Calculated properties

We ran HSE06 hybrid DFT on B-tantala (+1.5% equibiaxial strain in (001)) and found that its calculated min. direct gap is 4.714 eV, its E$_{strain}$ is 4.566 meV per atom and its half-trace of the in-plane stress tensor (compression negative) is 4.274 GPa. Measurements on unstrained Ta2O5 (Amm2) find a band gap of 4.0 eV (powder, diffuse reflectance).

When C$_{7}$H$_{9}$N (space group Fdd2, no. 43) (at 2 GPa) is calculated with r²SCAN+D3(BJ), the calculated min. direct gap is 4.277 eV.